formula & symmetry & case & functional & remark & result & measured \\
\hline
SiI$_3$At & Pmn2$_1$, #31 & - & HSE06+D3 & - & computed electronic band gap 3.29 eV & - \\
PdAu$_8$ & I4/mmm, #139 & - & MACE-MPA-0 (machine-learned potential) & - & mean atomic volume 17.7 Å³/atom & - \\
Ti$_4$ZnRh & P4/nmm, #129 & - & DFT-PBEsol & - & mean atomic volume 15.3 Å³/atom & - \\
Co$_3$PtCu$_4$ & P2/m, #10 & ε$_{biax}$ = +0.8% in the (001) plane & DFT-PBEsol & - & magnetic moment per atom 0.61 μB per atom & - \\
layered hexagonal MgMoN$_2$ & - & ε$_{biax}$ = +1.5% in the (0001) plane & optB88-vdW & - & directionally averaged hole effective mass (harmonic mean) 0.416 m_e & - \\
NbV$_7$B$_8$ & C2, #5 & ε$_{biax}$ = +2% in the (001) plane & PET-MAD-S 1.6 (machine-learned potential) & - & strain-induced change in total energy 13.78 meV/atom; average in-plane normal stress (+ tensile, − compressive) 11.42 GPa & - \\
Zr$_5$Al$_2$B$_3$ & R$\bar{3}$m, #166 & - & DFT-HSE06 & - & formation energy -0.43 eV atom⁻¹ & - \\
Mg2Y3Tl & P-3m1 & - & WC & - & B$_0$ 53 GPa & - \\
Cd$_3$Zn$_3$S$_2$Se$_4$ & Pm, #6 & ε$_{biax}$ = +1.6% in the (001) plane & Stillinger-Weber (force field) & - & mean atomic volume 24.6 Å³/atom & - \\
AgTlRuF$_6$ & F$\bar{4}$3m, #216 & - & SOGGA11 & - & magnetic moment per atom 0.22 μB per atom & - \\
Pd$_2$InTe & P$\bar{6}$m2, #187 & - & OFR2 & - & mean atomic volume 20.3 Å³/atom & - \\
Ga$_3$AlN$_3$P & R3m, #160 & (0001)-plane biaxial strain: -1.5%, cell clamped out of plane & GW (G₀W₀@HSE06) & - & computed electronic band gap 1.27 eV & - \\
W$_3$Pb & Pm$\bar{3}$n, #223 & ε$_{biax}$ = +1.5% in the (111) plane & PET-OMat-S (machine-learned potential) & - & mean atomic volume 17.8 Å³/atom & - \\
NbCoSi & R-3m & - & DFT-PBEsol & - & lowest zone-center optical phonon frequency (negative if imaginary) 144.7 cm^-1 & - \\
ordered Rb$_{0.5}$Na$_{0.5}$PbSb & P3m1, #156 & - & PET-OMat-S (machine-learned potential) & - & formation energy -0.24 eV atom⁻¹ & - \\
CaPb$_2$Te$_3$ & C2/m, #12 & - & PET-MAD-S 1.6 (machine-learned potential) & - & B$_0$ 39 GPa & - \\
PbHfO3 & Ima2 & +1.5% shear strain between [001] and [010] & DFT-HSE06 & - & computed lowest direct band-gap energy E$_{dir}$ 3.554 eV; directionally averaged hole effective mass (harmonic mean) 1.304 m_e; strain-induced change in total energy 0.521 meV/atom; shear stress 0.717 GPa & unstrained PbHfO3 (perovskite, Pbam): band gap 3.4 eV (optical measurement) \\
orthorhombic lanthanum orthotantalate & - & +1.5% shear, axes [001] and [100] & DFT-r2SCAN & doubtful & directionally averaged hole effective mass (harmonic mean) 2.553 m_e & - \\
Ta$_2$Nb$_3$Pt & Cmmm, #65 & - & MACE-MPA-0 (machine-learned potential) & - & formation energy -0.23 eV atom⁻¹ & - \\
Cu$_4$In$_3$Sn$_3$ & P3m1, #156 & - & PET-OMat-S (machine-learned potential) & without LO-TO splitting & top zone-centre optical mode 184 cm^-1 & - \\
Na$_2$H$_4$InO$_4$F & P4/nmm, #129 & - & GAM & - & mean atomic volume 13.1 Å³/atom & - \\
Ta$_3$Nb$_2$VAs$_3$P$_3$ & C2, #5 & - & DFT-r2SCAN & - & mean atomic volume 16.3 Å³/atom & - \\
SrB$_2$MnO$_6$ & R$\bar{3}$, #148 & up-up-down magnetic order & WC & - & computed electronic band gap 1.88 eV & - \\
AlB$_4$Sb$_3$As$_2$ & R3m, #160 & - & r²SCAN-L & doubtful: it includes the strain energy of another functional's geometry & formation energy 0.28 eV atom⁻¹ & - \\
Sc$_5$GeTe$_4$ & I4/m, #87 & - & DFT-r2SCAN & - & mean atomic volume 24.8 Å³/atom & - \\
ordered MoS$_{0.5}$Te$_{1.5}$ & P3m1, #156 & - & rev-vdW-DF2 & - & mean atomic volume 23.4 Å³/atom & - \\
Y$_3$ScGa$_2$Se$_6$ & Cm, #8 & ε$_{biax}$ = -0.8% in the (100) plane & DFT-PBEsol & - & average DOS within approximately ±0.4 eV of the Fermi level 0.472 states/eV per atom; strain-induced change in total energy 0.880 meV/atom; average in-plane normal stress (+ tensile, − compressive) -0.844 GPa & - \\
potassium monouranate & Cmmm, #65 & - & AM05 & - & computed electronic band gap 2.06 eV & - \\
Ba$_2$GaTaO$_6$ & Fm$\bar{3}$m, #225 & - & RPA@r²SCAN & - & formation energy -3.04 eV atom⁻¹ & - \\
Al4Si2SeS & C2 & - & PBE0 & - & computed electronic band gap 2.37 eV & - \\
BaAuGa$_2$ & Cmcm, #63 & cell parameters taken from BaCuGa$_2$ & DFT-PBEsol & - & average DOS within approximately ±0.2 eV of the Fermi level 0.408 states/eV per atom; isotropic shear modulus μ (Hill approximation) 24.77 GPa; isotropic Young's modulus in the Voigt–Reuss–Hill (VRH) scheme 66.99 GPa; Poisson's ratio (Voigt–Reuss–Hill average) 0.352; longitudinal wave speed c$_L$ in a polycrystal 3.489 km/s; polycrystalline shear wave velocity 1.666 km/s & - \\
iridium monosilicide & P2$_1$/c, #14 & ε$_{biax}$ = +1.2% in the (001) plane & DFT-r2SCAN & - & average DOS within approximately ±0.2 eV of the Fermi level 0.083 states/eV per atom; strain-induced change in total energy 4.775 meV/atom; average in-plane normal stress (+ tensile, − compressive) 4.557 GPa & - \\